Calculated properties

Compound, Symmetry, Case, measured, Method, Remark, Result
In2SeS, Pm, Pm order with 56% unlike pairs, -, DFT-LDA, doubtful: it includes the strain energy of another functional's geometry, energy measured from that of the Pm ordering with an unlike-pair fraction of 50% -1.027 meV atom⁻¹
Ga4AlBN6, "P3m1, no. 156", -, -, GGA-PBEsol, -, atomic volume 10 A^3/atom
MoSeTe, "P-6m2, no. 187", biaxially strained by +1% in the (0001) plane, -, DFT-LDA, -, hole effective mass m_h* harmonically averaged over directions 0.917 mₑ
Sb2Se2Te, "R-3m, no. 166", biaxially strained by +3% in the (0001) plane, unstrained Sb2Se2Te (R3m): volume 28.79 Å³/atom (diffraction), PBE+D3, -, atomic volume 30 A^3/atom
CoNiO4, -, "two-dimensional structure, +2% uniaxial strain along the shortest lattice vector", -, r2SCAN meta-GGA, -, electron affinity 8.0 eV
2H-SiC, "P6_3mc, no. 186", +2.4% biaxial (10-10) strain at constant perpendicular cell length, "unstrained SiC (cubic, F-43m): smallest direct gap 6.0 eV (300 K)", GW (G0W0@PBE), -, calculated E_g^dir 4.851 eV
LuAl3O6, "R-3, no. 148", -, -, SevenNet-l3i5+D3(BJ) (machine-learned potential), -, wavenumber of the lowest-lying optical phonon at the Brillouin zone centre (negative if imaginary) 109.5 cm^-1
ZnGeO3, "C2/m, no. 12", -, -, GGA-PBE, -, theoretical density 5.639 g/cm3; average nearest-neighbor distance 1.874 Å; a-axis length 12.51 Å; b 3.036 Å; cell length c 5.978 Å; angle β between the conventional lattice vectors a and c 105.3 deg
InGa2AlAs4, "P-4m2, no. 115", uniaxially strained by -3.6% along [100], -, GGA-PBEsol, -, cell length c 11.74 Å; theoretical density 5.119 g/cm3; average nearest-neighbor distance 2.458 Å; minimum distance from As to its nearest neighbors 2.431 Å; longest As–neighbour distance in the first coordination sphere 2.596 Å; mean ε_trans 0.887 %
GaAlO3, "R3m, no. 160", -, "GaAlO3 (alloy, R-3c): band gap 6.45 eV (film, XPS energy-loss onset)", DFT-LDA, -, calculated E_g^dir 1.877 eV
Nb5VN3, "Cm, no. 8", biaxially strained by +1.5% in the (001) plane, -, DFT-LDA, -, DOS near E_F (about ±0.2 eV) 0.479 states/eV per atom
Fe3RhCo2, "Pmma, no. 51", uniaxially strained by +0.8% along [001], -, GGA-PBE, -, longest Co–neighbour distance in the first coordination sphere 2.969 Å; mean ε_trans -0.320 %
Ag, Im-3m, -, -, revTPSS, doubtful: it includes the strain energy of another functional's geometry, energy difference ΔE with respect to the R-3m phase 31.28 meV atom⁻¹
MgSnN2, "P3m1, no. 156", -, -, SevenNet-l3i5 (machine-learned potential), -, Voigt–Reuss–Hill shear modulus 51.80 GPa; isotropic Young's modulus in the Voigt–Reuss–Hill (VRH) scheme 133.6 GPa; elastic modulus C11 189.7 GPa; elastic modulus C12 86.13 GPa; elastic modulus C13 57.78 GPa; elastic modulus C33 174.8 GPa
MgGeN2, P21/c, -, -, GGA-PBEsol, -, atomic volume 12 A^3/atom
WSnO4, "Pnna, no. 52", biaxially strained by +1.2% in the (010) plane, "unstrained WSnO4 (α (orthorhombic), Pnna): band gap 1.7 eV (indirect, approximate)", HSE06@PBE, -, calculated E_g 2.4 eV
In3GaBr3, "Pm-3m, no. 221", -, -, PET-OMat-S (machine-learned potential), -, wavenumber of the lowest-lying optical phonon at the Brillouin zone centre (negative if imaginary) 23.82 cm^-1
HfGeO4, "P-4m2, no. 115", -, -, PBE+U, doubtful, hole effective mass m_h* harmonically averaged over directions 1.720 mₑ
MnFePd3Ni3, "Pmm2, no. 25", -, -, LAK, -, DOS near E_F (about ±0.2 eV) 0.436 states/eV per atom; near-E_F spin polarization -45.12 %; largest on-site spin moment 3.897 μB
orthorhombic tridymite (SiO2), C2221, +2.4% biaxial strain in the (001) plane, "unstrained SiO2 (hexagonal, P3121): band gap 8.9 eV (direct)", GGA-PBE, -, calculated E_g 5.4 eV
InS, "P6_3mc, no. 186", -, -, GGA-PBEsol, doubtful, DOS near E_F (about ±0.2 eV) 0.374 states/eV per atom
CaCl2-type PtO2, -, -, -, GGA-PBE, -, atomic volume 11 A^3/atom
15R-ZnS, -, -, "ZnS (sphalerite, F-43m): formation enthalpy -205 kJ/mol", PBE+D3(BJ), doubtful: it includes the strain energy of another functional's geometry, E_form -0.9 eV per atom
RuSi, "P2_13, no. 198", using the FeSi cell parameters, -, GGA-PBE, without LO-TO splitting, maximum zone-center phonon frequency (no LO-TO splitting) 546 cm^-1
Co3Pt2Pd, P4/mmm, -, -, GGA-PBEsol, -, atomic volume 13 A^3/atom
ordered In0.5Ga0.5S, -, two-dimensional structure, -, r2SCAN meta-GGA, -, average electron effective mass 0.23 mₑ
InGa4As2Sb3, "R3m, no. 160", -, -, DFT-LDA, doubtful: it includes the strain energy of another functional's geometry, E_form -0.2 eV per atom
WMoSSe3, "Pmn2_1, no. 31", biaxially strained by -0.5% in the (010) plane, -, PBE+D3(BJ), -, hole effective mass m_h* harmonically averaged over directions 0.856 mₑ; E(ε) − E(0) 0.841 meV atom⁻¹; average in-plane stress (tensile positive) -1.234 GPa
Ba3ZrTi2O9, Cmm2, -, -, GGA-PBEsol, -, longest Ba–neighbour distance in the first coordination sphere 2.982 Å
TaNbC, "P2/m, no. 10", biaxially strained by -0.5% in the (001) plane, -, PET-OMat-S (machine-learned potential), -, atomic volume 14 A^3/atom
SrPbSn2O6, Amm2, -, -, GGA-PBE, -, atomic volume 14 A^3/atom
CuBiS2, Pnma, +2.4% biaxial strain in the (001) plane, -, PET-OMat-S (machine-learned potential), -, E(ε) − E(0) 4.684 meV atom⁻¹; average in-plane stress (tensile positive) 1.327 GPa